Computed values

* TaK₃S₂Se₂ (Fmm2), keeping the Rb₃TaS₂Se₂ lattice: HSE06 hybrid DFT computed band gap 3.20 eV
* AlCdAsSe (R3m), -1% (0001) biaxial strain: HSE06 hybrid DFT computed band gap 1.97 eV
* silicon phosphide (R3m): HSE06+D3(BJ) computed band gap 0.84 eV; vs observed: SiP (Cmc21): band gap = 1.71 eV
* Sr₄LiB₃N₆ (Im3̄m): optB88-vdW computed band gap 2.06 eV
* HfMoSi (P-62m): HSE06 hybrid DFT computed band gap 0.00 eV
* Mg₂Zn₂SeTe₃ (R3m), under uniaxial strain of +1% in the [112̄0] direction: GW (G0W0@r2SCAN) computed band gap 2.75 eV
* Al₅NAs₄ (Imm2): r2SCAN+rVV10 computed band gap 0.29 eV
* Ag₃NiMg₂ (R3̄m): HSE06 hybrid DFT computed band gap 0.00 eV
* AuLa₂ (R3̄m), keeping the La₂Rh lattice: HSEsol computed band gap 0.00 eV
* Pd₅Pt (P6̄m2): HISS computed band gap 0.00 eV
* NbTaRb₂O₆ (Cm), keeping the K₂TaNbO₆ lattice: DFT (PBEsol) computed band gap 1.91 eV
* GaPtZr (P6₃/mmc): r2SCAN+rVV10 computed band gap 0.00 eV
* RbCuO (Cmcm): HSE06 hybrid DFT computed band gap 2.42 eV
* zinc-blende beryllium selenide: rSCAN computed band gap 3.09 eV; vs observed: band gap = 4.2 eV
* MoP (P-6m2), +2.4% shear strain between [11-20] and [0001]: HSE06 hybrid DFT computed band gap 0.00 eV; vs observed: unstrained MoP (P-6m2): band gap = 0 eV (a metal, no gap)
* TlWOIBr₃ (Cm): HSE06 hybrid DFT computed band gap 0.00 eV
* SnMg₂SiP₄ (I4̄): HISS computed band gap 2.61 eV
* NbLaBa₂O₆ (C2/m), uniaxially strained by +2% along [100], zero transverse strain: HSE06 hybrid DFT computed band gap 4.59 eV
* Ga₂Ru (Fddd), pressurized to 6 GPa: HSE03 computed band gap 0.47 eV; vs observed: Ga2Ru (Fddd) at ambient pressure: band gap = 0.36 eV (polycrystal, 95% dense, Arrhenius fit of resistivity above 500 K)
* Ga3AlNAs3 (Pm): optB86b-vdW computed band gap 0.00 eV
* MgZnO2 (P-4m2), +2% uniaxial strain along [001]: HSE06 hybrid DFT computed band gap 3.65 eV; vs observed: MgZnO2 (alloy, P63mc): band gap = 4.5 eV (film)
* Ag₂CuSr₃As₃ (R32), pressurized to 4 GPa: TM computed band gap 0.00 eV
* ZnMg₄Se₅ (R3m): mBJ computed band gap 3.25 eV
* TiCs₂Se₃ (Cmcm), +1% (010) biaxial strain: HSE06 hybrid DFT computed band gap 1.95 eV
* Rb4Sr4AsPBi2 (I4mm): HSEsol computed band gap 1.34 eV
* Ge₂SSe₃ (P1̄): MS1 computed band gap 0.00 eV
* B8 barium monoxide, relaxed from P63/mmc: TASK computed band gap 3.84 eV; vs observed: BaO (rocksalt, Fm-3m): band gap = 4.0 eV
* SrC2 (P42/mnm): GW (G0W0@PBE) computed band gap 3.85 eV
* TiBaLi₂O₄ (I4̄2m), under uniaxial strain of +1.5% in the [001] direction: HSE06 hybrid DFT computed band gap 6.02 eV
* Ba2LaTaO6 (I4/m): DFT (PBEsol) computed band gap 3.58 eV
* SrBrI (P4/nmm): r2SCAN meta-GGA computed band gap 4.35 eV; vs observed: SrBrI (Pnma): optical gap = 5.7 eV (78 K)
* wurtzite mercuric telluride: CAM-B3LYP computed band gap 2.08 eV; vs observed: HgTe (zincblende, F-43m): band gap = 0.0 eV (298 K, zero-gap, direct)